Formula & Space group & System & Theory & Remark & VBM depth below vacuum [eV] & experiment \\
\hline
orthorhombic Ga5P2As3 & Imm2, orthorhombic & (100) surface plane, d_slab = 7.9 Å & r2SCAN+D3(BJ) & - & 5.39 & - \\
rock-salt CaO & Fm-3m & (001) surface, 14.3 Å film & PBEsol & - & 4.11 & - \\
orthorhombic GaAl2AsSb2 & Imm2, orthorhombic & (010) surface plane, d_slab = 19.1 Å & r2SCAN & - & 5.01 & - \\
marcasite FeTe2 & Pnnm, orthorhombic & (001) surface plane, d_slab = 9.7 Å & r2SCAN & doubtful & 4.89 & - \\
trigonal Zn2SSe & P3m1, trigonal & (11-20) surface plane, d_slab = 5.8 Å & LDA & - & 6.27 & - \\
hexagonal KCaCO3F & P-6m2, hexagonal & (11-20) surface plane, d_slab = 12.9 Å & HSE06 & - & 7.02 & - \\
rhombohedral CdSnTe2 & R-3m, rhombohedral & (11-20) surface plane, d_slab = 8.9 Å & LDA & - & 4.83 & - \\
orthorhombic GeSiO4 & C222_1, orthorhombic & (110) surface plane, d_slab = 10.2 Å & HSE06 & doubtful: a label or description may not fit the structure that was computed & 9.67 & - \\
trigonal Ge3Si & P3m1, trigonal & (11-20) surface plane, 7.9 Å thick hydrogen-passivated film & LDA & - & 4.45 & - \\
wurtzite-derived ZnSiN2 & - & (100) surface plane, d_slab = 13.1 Å & PBEsol & - & 5.61 & - \\
rhombohedral Na2HCl & R-3m, rhombohedral & (11-20) surface plane, d_slab = 5.6 Å & HSE06@PBE & - & 5.35 & - \\
ZnO & - & (10-10) surface plane, d_slab = 11.2 Å & WC & - & 5.84 & ionisation energy 8 eV ((10-10) face) \\
monoclinic GePtS2Se2 & P2/m, monoclinic & 2D sheet, 1-layer-thick film & r2SCAN+rVV10 & - & 6.27 & - \\
Ge2Si & Cmcm & (001) surface, 9.9 Å film, hydrogen-capped & PBE & - & 4.43 & - \\
rhombohedral Ba2PCl & R-3m, rhombohedral & (11-20) surface plane, d_slab = 11.4 Å & LDA & - & 3.20 & - \\
TiSn2S3Se3 & R3 & sheet, 2 layers & r2SCAN+rVV10 & doubtful & 6.37 & - \\
monoclinic SnGeTe2 & Cm, monoclinic & (010) surface plane, d_slab = 4.3 Å & r2SCAN & - & 4.48 & - \\
In2GaAl2As5 & R3m & (11-20) surface, 4.1 Å film & vdW-DF-cx & - & 5.31 & - \\
beta-Si3N4 & - & (0001) surface plane, d_slab = 5.9 Å & PBEsol & - & 6.18 & - \\
Bi2SeS2 & Pm & sheet, 1 layer & PBEsol+D3(BJ) & doubtful & 6.21 & - \\
monoclinic Bi5SbTe9 & Cm, monoclinic & 2D sheet, 2-layer stack & LDA & - & 5.16 & - \\
orthorhombic GaAl4Sb5 & Imm2, orthorhombic & (100) surface plane, d_slab = 4.4 Å & HSE06 & - & 5.56 & - \\
Janus SnSSe & - & 2D sheet, 2-layer stack & r2SCAN+D3(BJ) & doubtful & 6.17 & - \\
HgSe & - & slab cut parallel to the (110) plane, ~9 Å thick, outermost Se replaced by Te & HSE06 & - & 5.23 & - \\